t-ZrO2, uniaxial strain ∥ [001]: +1%; PBEsol; calculated smallest direct gap: 4.114 eV; vs experiment: ZrO2 (tetragonal, P42/nmc): smallest direct gap = 5.87 eV (film, nanostructure, 5 nm layers in Al2O3 nanolaminate, Al2O3 absorption subtracted, optical transmission and reflection)
w-BN (space group P63mc); PBE; calculated smallest direct gap: 8.313 eV; vs experiment: BN (hexagonal (h-BN), P63/mmc): smallest direct gap = 6.45 eV (film, doped, 300 K, photocurrent excitation spectroscopy)
SrSc2SnO6 (space group R32); r2SCAN; calculated smallest direct gap: 1.959 eV
ordered HgAg2Cl2.5Br0.5 (space group P3m1), in the unit cell of Au2Ag4Cl5Br; PBE; calculated smallest direct gap: 0.420 eV